compound & space group & system & lab value & theory & remark & highest-frequency Γ mode without LO–TO splitting [1/cm] \\
\hline
ZnSnO$_2$ & P4mm, No. 99 & - & - & LDA & without LO-TO splitting & 548 \\
cubic PbTiO$_3$ & - & at 16 GPa & PbTiO3 (tetragonal perovskite, P4mm) at ambient pressure: highest zone-centre phonon 626.8 cm⁻¹ (ceramic, 300 K, unpolarised Raman) & PBE & without LO-TO splitting & 547 \\
TaTi$_3$S$_8$ & P$\bar{3}$m1, No. 164 & - & - & GFN1-xTB (tight binding) & doubtful: it relaxed to a cell whose proportions differ from the given one's by over 8%; without LO-TO splitting & 341 \\
paraelectric LiNbO3 & R-3c & - & LiNbO3 (R-3): highest zone-centre phonon 738 cm⁻¹ (powder, Raman scattering) & PBEsol & without LO-TO splitting & 873 \\
Re$_2$Al & I4/mmm, No. 139 & - & - & PBEsol & without LO-TO splitting & 349 \\
AuPd$_3$ & Pm$\bar{3}$m, No. 221 & on the lattice of AuCu3 & - & r²SCAN & without LO-TO splitting & 301 \\
LaOI & P4/nmm, No. 129 & - & - & PBEsol & without LO-TO splitting & 457 \\
TiWO$_5$ & I4mm, No. 107 & - & - & PET-MAD-S 1.6+D3(BJ) (machine-learned potential) & without LO-TO splitting & 1031 \\
LaGa$_2$ & P6/mmm, No. 191 & - & - & PBEsol & without LO-TO splitting & 247 \\
ordered Sn$_{0.125}$Si$_{0.875}$ & Pm, No. 6 & - & - & PET-OMat-S (machine-learned potential) & without LO-TO splitting & 488 \\
BaHg & Pm$\bar{3}$m, No. 221 & +2% biaxial strain in the (001) plane, other dimensions held & - & PBE & without LO-TO splitting & 61 \\
Sr$_2$BiNbO$_6$ & Amm2, No. 38 & - & - & PBE & without LO-TO splitting & 816 \\
GeSb$_2$S$_4$ & R3m, No. 160 & - & - & rVV10 & without LO-TO splitting & 278 \\
BaSe3 & P-421m & - & - & PBEsol & without LO-TO splitting & 243 \\
CuAu-ordered In$_{0.5}$Ga$_{0.5}$Sb & - & - & - & PET-OMAD-S (machine-learned potential) & without LO-TO splitting & 199 \\
hawleyite (CdS) & - & - & CdS (F-43m): highest zone-centre phonon 246 cm⁻¹ (film, 4.1 nm, 100 K, in situ resonant Raman) & PBE & without LO-TO splitting & 218 \\
ordered In$_{0.5}$Ga$_{0.5}$P & R3m, No. 160 & on the lattice of InGaAs2 & unstrained In0.5Ga0.5P (alloy, F-43m): highest zone-centre phonon 372 cm⁻¹ (infrared transmission) & PBEsol & without LO-TO splitting & 299 \\
BiInS$_2$Te & Imm2, No. 44 & - & - & PET-OMat-S (machine-learned potential) & without LO-TO splitting & 299 \\
half-Heusler TiCoSb & F-43m & - & highest zone-centre phonon 264 cm⁻¹ (half-Heusler, 300 K, Raman spectroscopy) & PBE & without LO-TO splitting & 251 \\
B2 IrAl & Pm$\bar{3}$m, No. 221 & - & - & PBE & without LO-TO splitting & 281 \\
AgAu4Al & P-6m2 & - & - & PET-OMat-S (machine-learned potential) & without LO-TO splitting & 192 \\
ordered AlP$_{0.5}$As$_{0.5}$ & R3m, No. 160 & - & - & PET-MAD-S 1.6 (machine-learned potential) & without LO-TO splitting & 413 \\
WMoO4 & P-6m2 & - & - & rev-vdW-DF2 & without LO-TO splitting & 716 \\
InB$_3$P$_4$ & P$\bar{4}$3m, No. 215 & - & - & GFN1-xTB (tight binding) & without LO-TO splitting & 614 \\